DFT results

| Formula | Symmetry | System | Theory | Remark | Result | lab value |
|---|---|---|---|---|---|---|
| Cu$_{2}$NiRu | Cm | - | PET-OMat-S (machine-learned potential) | without LO-TO splitting | maximum zone-center phonon frequency (no LO-TO splitting) 271 cm-1 | - |
| ordered CdS$_{0.5}$Se$_{0.5}$ | P3m1 | +1% strain applied along the [0001] axis | DFT-PBE | - | minimum optical phonon frequency ω$_{min}$ at the Γ point (imaginary modes negative) 37.08 cm-1 | - |
| hexagonal HfMoSe₄ | P6̄m2 | pressurized to 6 GPa | DFT (r2SCAN) | - | N(E$_{F}$) 0.190 states/eV per atom | - |
| CoIr | R-3m | +3.6% strain applied along the [11-20] axis | DFT (LDA) | - | near-Fermi-level density of states (DOS, window half-width ≈ 0.4 eV) 1.317 states/eV per atom; largest atomic spin magnetic moment 1.348 Bohr magnetons; uniaxial stress (tension positive) 15.97 GPa | - |
| Al$_{4}$GaP$_{4}$As | R3m | at a pressure of 2 GPa | DFT (LDA) | - | atomic volume 19.9 Å3/atom | - |
| Ga6P3As2Sb | Cm | -1% biaxial strain in the (010) plane | DFT-PBEsol | - | atomic volume 21.9 Å3/atom | - |
| L12 Rh$_{3}$Ta | - | - | DFT-PBEsol | - | formation energy per atom -0.62 eV atom⁻¹ | - |
| β-tridymite silica | P6$_{3}$/mmc | +2.4% strain applied along the [11-20] axis | DFT-PBEsol | - | atomic volume 17.5 Å3/atom | unstrained SiO2 (P63/mmc): volume = 15.23 Å³/atom (diffraction) |